Computed values

- F11 Li1 Mn2 Rb3 Sc1 [#129]: r2SCAN+U V/N 14.3 A^3/atom
- Ba3 Bi2 Se6 [#12], spin-restricted: r2SCAN V/N 34.5 A^3/atom
- Co1 Cu1 Fe1 N4 Ni1 Sr2 [#3]: r2SCAN V/N 13.8 A^3/atom
- SrO [Pm-3m]: r2SCANh V/N 14.8 A^3/atom [measured: SrO (Fm-3m): volume = 17.01 Å³/atom (diffraction)]
- Mn3 Ni4 Sc20 [#38]: r2SCAN V/N 20.9 A^3/atom
- Ge1 Mo1 O5 [#129]: r2SCAN+rVV10 V/N 12.8 A^3/atom
- Fe2 Ti1 [#227]: PBEsol V/N 12.2 A^3/atom [measured: Fe2 Ti1 (P63/mmc): volume = 12.89 Å³/atom (diffraction)]
- Mn2MoO6 [P-1]: HSE06 V/N 13.8 A^3/atom